{"compound": "ZrIn3", "space_group": "I4/mmm", "system": "ε_biax = +2.4% in the (001) plane", "method": "HSE06", "density of states within about 0.2 eV of the Fermi energy [states/eV per atom]": 0.345, "average electron speed at the Fermi level [10⁵ m/s]": 6.920, "E_strained − E_unstrained [meV/atom]": 14.53, "average in-plane stress (σ_xx + σ_yy)/2 (tensile > 0) [GPa]": 4.206}
{"compound": "RbYIn2F6", "space_group": "R3", "method": "PET-OMat-S (machine-learned potential)", "mean atomic volume [Å³/atom]": 23}
{"compound": "WMnCrAl", "space_group": "F-43m", "method": "HSE06", "remark": "doubtful", "min. optical phonon freq. at Γ (imag. as negative) [cm⁻¹]": 167.7}
{"compound": "AlSiO3", "space_group": "P-31m", "method": "HISS", "c33 [GPa]": 278.2, "c44 [GPa]": 68.39, "Poisson's ratio (Voigt–Reuss–Hill average)": 0.257, "polycrystalline P-wave velocity [km/s]": 9.863, "transverse sound velocity v_t of the polycrystalline aggregate [km/s]": 5.641, "θ_D from elastic constants [K]": 849.2}
{"compound": "Ca3RhC4", "space_group": "C2/m", "method": "r2SCAN", "density of states within about 0.2 eV of the Fermi energy [states/eV per atom]": 0.205}
{"compound": "MgAgGaSe3", "space_group": "Cm", "method": "PET-MAD-S 1.6 (machine-learned potential)", "incompressibility [GPa]": 50}
{"compound": "MnRu2Sb", "space_group": "Fm-3m", "method": "optB86b-vdW+SOC", "density of states within about 0.2 eV of the Fermi energy [states/eV per atom]": 0.663, "largest on-site spin moment [Bohr magnetons]": 3.438, "largest single-atom μ_orb (magnitude) [Bohr magnetons]": 0.036, "experimental value": "ordered moment 4.4 μB (for Mn, neutron diffraction)"}
{"compound": "InAlTe3", "space_group": "Cmc21", "method": "SevenNet-l3i5+D3(BJ) (machine-learned potential)", "enthalpy of formation [eV/atom]": -0.3}
{"compound": "BeGePAs", "space_group": "I212121", "method": "LMBJ", "directional harmonic mean hole mass ⟨1/m_h*⟩⁻¹ [m0]": 0.284}
{"compound": "CaSr3S4", "space_group": "P4/mmm", "method": "HSE06", "remark": "without LO-TO splitting", "maximum zone-center phonon frequency (no LO-TO splitting) [cm⁻¹]": 281}
{"compound": "MgSn3O4", "space_group": "Cmcm", "method": "HSE06", "computed bandgap energy [eV]": 0.0}
{"compound": "MgHfIrAl", "space_group": "F-43m", "method": "MS0", "enthalpy of formation [eV/atom]": -0.5}
{"compound": "NiAgSn", "space_group": "I4/mmm", "method": "MACE-MPA-0 (machine-learned potential)", "enthalpy of formation [eV/atom]": 0.0}
{"compound": "HfTiZn4Al2", "space_group": "P-6m2", "method": "r2SCAN+SOC", "enthalpy of formation [eV/atom]": -0.1}
{"compound": "Rb2CaMgSb2", "space_group": "P-4m2", "method": "AM05+SOC", "mean atomic volume [Å³/atom]": 37}
{"compound": "Nb2MoRu9", "space_group": "P-3m1", "method": "SCAN", "density of states within about 0.4 eV of the Fermi energy [states/eV per atom]": 1.000}
{"compound": "Sc2GeS", "space_group": "R-3m", "method": "r2SCAN", "phonon-limited basal-plane resistivity at 300 K [μΩ-cm]": 24.44, "phonon-limited resistivity along the c axis at 300 K [μΩ-cm]": 29.72, "electron-phonon coupling constant λ": 0.173, "electron mean free path at 300 K [nm]": 14.01}
{"compound": "Pb2CdS3", "space_group": "Immm", "method": "PBEsol", "enthalpy of formation [eV/atom]": -0.5}
{"compound": "BaY3", "space_group": "P4/mmm", "method": "r2SCAN", "enthalpy of formation [eV/atom]": 0.2}
{"compound": "Al8C2S7O", "space_group": "Cm", "method": "HSE06", "remark": "doubtful: the cell and its end members may not have kept one structure", "mixing energy relative to Al4CO4 and Al4CS4 in the Cmc21 structure [meV/atom]": 79.96}
{"compound": "CdIr2Ge2", "space_group": "I4/mmm", "method": "MS-PBEl", "computed bandgap energy [eV]": 0.0}
{"compound": "Hg2Zn4S3Se3", "space_group": "P3m1", "system": "-1% [0001] uniaxial strain", "method": "r2SCAN", "remark": "without LO-TO splitting", "maximum zone-center phonon frequency (no LO-TO splitting) [cm⁻¹]": 335}
{"compound": "Hf2Cr3Pt", "space_group": "R-3m", "method": "RPA@r2SCAN", "enthalpy of formation [eV/atom]": -0.4}
{"compound": "In4Al2PSb5", "space_group": "P3m1", "method": "PET-MAD-S 1.6 (machine-learned potential)", "remark": "without LO-TO splitting", "maximum zone-center phonon frequency (no LO-TO splitting) [cm⁻¹]": 399}
{"compound": "Ba2ZrTiO6", "space_group": "Fm-3m", "system": "-1.5% uniaxial strain along [111]", "method": "r2SCAN", "mean atomic volume [Å³/atom]": 14}
{"compound": "GeSc2Te4", "space_group": "R3m", "method": "TM", "remark": "doubtful: it includes the strain energy of another functional's geometry", "enthalpy of formation [eV/atom]": -0.9}
{"compound": "Sc3AlSi2", "space_group": "Immm", "method": "r2SCAN", "remark": "without LO-TO splitting", "maximum zone-center phonon frequency (no LO-TO splitting) [cm⁻¹]": 373}
{"compound": "Au10InSn", "space_group": "C2/m", "method": "r2SCAN", "density of states within about 0.4 eV of the Fermi energy [states/eV per atom]": 0.290}
{"compound": "ZnSc2GeN4", "space_group": "Pm", "method": "LDA", "remark": "doubtful", "directional harmonic mean hole mass ⟨1/m_h*⟩⁻¹ [m0]": 1.280}
{"compound": "zinc-blende magnesium selenide", "space_group": "F-43m", "method": "r2SCAN", "Tr(κ_L)/3 at 300 K [W/m·K]": 27.37, "directionally averaged lattice thermal conductivity at 300 K without isotope scattering [W/m·K]": 30.38}
{"compound": "B2 YZn", "system": "at 0.5 GPa", "method": "r2SCAN", "density of states within about 0.2 eV of the Fermi energy [states/eV per atom]": 0.918, "average electron speed at the Fermi level [10⁵ m/s]": 3.750}
{"compound": "RbSe", "space_group": "P-6m2", "method": "PBEsol", "mean atomic volume [Å³/atom]": 37}